DFT results

Compound & Space group & Case & expt. & Method & Remark & Result \\
\hline
Ga$_{3}$ZrHf$_{2}$ & Cmmm & +0.75% biaxial strain in the (001) plane & - & MACE-MPA-0 (machine-learned potential) & - & mean atomic volume 18.7 Å³/atom \\
CsFr$_{3}$Br$_{4}$F$_{4}$ & Amm2 & - & - & PET-MAD-S 1.6 (machine-learned potential) & - & bulk modulus B 25 GPa \\
Pt$_{3}$Mg$_{2}$Ca & P4/mmm & - & - & rMS-RPBEl & - & DOS within ~0.2 eV of E$_{F}$ 0.296 states/eV per atom \\
Ni$_{3}$Nb$_{2}$Mg & P4/mmm & -1.6% biaxial strain in the (001) plane & - & HSE & without LO-TO splitting & ω$_{max}$(Γ) 289 cm-1 \\
W3MoSi8 & P4/mmm & - & - & HLE17 & - & calculated band gap E$_{g}$ 0.00 eV \\
SnNi$_{2}$Pd & P4/mmm & - & - & DFT-LDA & - & mean atomic volume 13.2 Å³/atom \\
RhSi$_{2}$ & I4/mcm & - & - & DFT-LDA & - & calculated band gap E$_{g}$ 0.00 eV \\
Cd$_{4}$SSe$_{3}$ & Pmn2$_{1}$ & - & - & HSE & - & ΔE$_{f}$ -0.77 eV per atom \\
hexagonal ZnTe & P6$_{3}$mc & +1.2% biaxial strain in the (10-10) plane & unstrained ZnTe (P63mc): volume 27.59 Å³/atom (diffraction) & r²SCAN & - & mean atomic volume 29.0 Å³/atom \\
CdPb$_{2}$S$_{2}$Se & P$\bar{3}$m1 & at 2 GPa & - & HSE & - & calculated direct band gap 1.254 eV \\
SnZrHfS$_{6}$ & Cm & +2% biaxial strain in the (001) plane, other dimensions held & - & rVV10 & - & elastic strain energy 8.431 meV per atom; mean biaxial stress (tension positive) 2.768 GPa \\
In$_{4}$PAs$_{3}$ & Pm & - & - & r²SCAN & - & bulk modulus B 60 GPa \\